When OsSb2 (Pnnm) is measured, the formation enthalpy is -22.2 kJ/mol, or -0.0767 eV/atom (powder, high-temperature direct synthesis calorimetry).
Task: estimate the r2SCAN+D4 result for OsSb2 in Pnnm.
Answer: E_form -0.1 eV atom⁻¹

Q: What does r2SCAN+rVV10 give for Tl2Cu2SnS4 in Ibam?
A: The E_form is -0.4 eV atom⁻¹.

When FeAl (Pm-3m) is measured, the formation enthalpy is -50 kJ/mol (thermochemical measurement).
Task: estimate the PET-OMATPES (a learned potential that was trained on r2SCAN), at its own relaxed structure and not DFT's result for FeAl in Pm-3m.
Answer: E_form -0.1 eV atom⁻¹

In experiments on CuSbS2 (Pnma), the formation enthalpy is -126.9 kJ/mol (powder, 298 K, EMF with a Cu+ solid electrolyte).
Task: estimate the revPBE result for chalcostibite copper antimony disulphide.
Answer: E_form -0.2 eV atom⁻¹

Task: estimate the BEEF-vdW result for D022 VNi3 in I4/mmm.
Answer: E_form -0.2 eV atom⁻¹

Q: What does r2SCAN+D4 give for C15 HfV2 in Fd-3m?
A: The E_form is 0.0 eV atom⁻¹.

In experiments on Li3N (P6/mmm), the formation enthalpy is -164.6 kJ/mol, or -0.4265 eV/atom (298 K).
Task: estimate the DFT (PBEsol) result for Li3N in P6/mmm.
Answer: E_form -0.4 eV atom⁻¹

Q: What does BEEF-vdW give for Al20LaV2 in Fd-3m, no. 227?
A: The E_form is -0.2 eV atom⁻¹.

Q: What does hybrid DFT (HSE06) give for In2Li2S6Si in Cc, no. 9?
A: The E_form is -1.0 eV atom⁻¹.

Q: What does MS2 give for BaNaO9P3 in P2_12_12_1, no. 19?
A: The E_form is -2.5 eV atom⁻¹.

Experimentally, LaN (Fm-3m) has a formation enthalpy of -299.4 kJ/mol, or -1.552 eV/atom (298 K).
Q: What does PET-OMat (a learned potential that was trained on PBE), at its own relaxed structure and not DFT's give for B1 lanthanum mononitride?
A: The E_form is -1.3 eV atom⁻¹.

Task: estimate the r2SCANh result for BiCuOSe in P4/nmm.
Answer: E_form -0.7 eV atom⁻¹

Task: estimate the revPBE+D3 result for L12 Mn3Ir in Pm-3m.
Answer: E_form -0.2 eV atom⁻¹

Q: What does r2SCAN+D4 give for BaLa2ZnO5 in I4/mcm?
A: The E_form is -3.1 eV atom⁻¹.

Measurements on TlS (I4/mcm) find a formation enthalpy of -52.72 kJ/mol (298 K).
Q: What does revPBE+D3 give for tetragonal TlS in I4/mcm?
A: The E_form is -0.3 eV atom⁻¹.

Task: estimate the optB88-vdW result for NbRh3 in Pm-3m.
Answer: E_form -0.5 eV atom⁻¹

Experiment gives AlN (P63mc) a formation enthalpy of -318 kJ/mol (298 K, Kubaschewski thermochemical tables).
Task: estimate the r2SCAN+D3 result for aluminium nitride (AlN) in F-43m, no. 216.
Answer: E_form -1.6 eV atom⁻¹

In the lab, CoS2 (Pa-3) shows a formation enthalpy of -152.1 kJ/mol (cubic, 298 K).
Q: What does PBE+D3 give for cattierite (cobalt disulphide)?
A: The E_form is -0.5 eV atom⁻¹.

In the lab, K2Si4O9 (β) shows a formation enthalpy of -4330.4 kJ/mol, or -2.9921 eV/atom (298 K).
Task: estimate the r2SCAN+D3 result for potassium tetrasilicate (K2Si4O9) in P6_3/m, no. 176.
Answer: E_form -2.9 eV atom⁻¹

Task: estimate the vdW-DF-cx result for ulexite (NaCaB5O6(OH)6·5H2O).
Answer: E_form -1.7 eV atom⁻¹

In the lab, GaMo3 (Pm-3n) shows a formation enthalpy of -66.4 kJ/mol (powder, high-temperature direct synthesis calorimetry).
Task: estimate the LAK result for A15 GaMo3.
Answer: E_form -0.2 eV atom⁻¹

Task: estimate the optB86b-vdW result for LuNiSi3 in Cmmm, no. 65.
Answer: E_form -0.7 eV atom⁻¹

Q: What does r2SCAN+D3 give for BaGd2ZnO5 in Pnma?
A: The E_form is -3.1 eV atom⁻¹.

Task: estimate the r2SCANh result for K4Nb2S11 in Pca2_1, no. 29.
Answer: E_form -1.1 eV atom⁻¹

Task: estimate the r2SCAN+D3 result for CsGdZnTe3 in Cmcm.
Answer: E_form -1.3 eV atom⁻¹

Experimentally, Ni3S2 (R32) has a formation enthalpy of -202.9 kJ/mol (298 K).
Task: estimate the optB86b-vdW result for rhombohedral nickel subsulphide.
Answer: E_form -0.4 eV atom⁻¹

Q: What does HSE06, corrected for spin-orbit coupling give for layered caesium antimony iodide?
A: The E_form is -1.0 eV atom⁻¹.

Q: What does optB88-vdW give for CdCs2Ge3Se8 in P2_12_12_1, no. 19?
A: The E_form is -0.6 eV atom⁻¹.

Task: estimate the r2SCAN+D3 result for AlRe2 in I4/mmm, no. 139.
Answer: E_form -0.3 eV atom⁻¹

Task: estimate the MS2 result for Nd3Te4 in I-43d.
Answer: E_form -1.5 eV atom⁻¹

In the lab, TeI4 (phase not stated) shows a formation enthalpy of -41.1 kJ/mol (298 K).
Task: estimate the HSEsol result for tellurium(IV) iodide (TeI4) in I4_1/amd, no. 141.
Answer: E_form -0.1 eV atom⁻¹

Q: What does AM05 give for As3Sn4 in R-3m, no. 166?
A: The E_form is -0.1 eV atom⁻¹.